First-principles data

Q: What does r²SCAN give for rhombohedral Cu3Be8Zn in #160?
A: The atomic volume is 9.1 A^3/atom.

Q: What does r²SCAN+D4 give for monoclinic Lu6Y4Te15 in #12?
A: The atomic volume is 34.0 A^3/atom.

Task: estimate the r²SCAN result for trigonal YAlTe in #164.
Answer: atomic volume 30.5 A^3/atom

Task: estimate the r²SCAN result for Zr12Au4C9Bi6 in P-31m.
Answer: atomic volume 18.6 A^3/atom

Experimentally, TaS2 (Fmm2) has a volume of 35.06 Å³/atom (diffraction).
Task: estimate the r²SCAN+rVV10 result for 4Hb-TaS2 in #194.
Answer: atomic volume 19.3 A^3/atom

Task: estimate the r²SCAN result for triclinic Lu6PdCl10 in #2.
Answer: atomic volume 27.2 A^3/atom

Task: estimate the r²SCAN result for orthorhombic Ti5Ge4 in #62.
Answer: atomic volume 16.0 A^3/atom

Q: What does r²SCAN+rVV10 give for ReTeSe in P-1?
A: The atomic volume is 23.2 A^3/atom.

Q: What does r²SCAN+U give for Rb2Ti2O5 in C2/m?
A: The atomic volume is 16.7 A^3/atom.

In experiments on V2(PO4)3 (P21/c), the volume is 12.20 Å³/atom (diffraction).
Q: What does r²SCAN+U give for rhombohedral V2(PO4)3 in #148?
A: The atomic volume is 12.7 A^3/atom.

Q: What does r²SCAN give for triclinic Zn2Ga2S5 in #1?
A: The atomic volume is 20.6 A^3/atom.

Task: estimate the r²SCAN+rVV10 result for LiGdHg7Zn7Se8S8 in Cm.
Answer: atomic volume 24.2 A^3/atom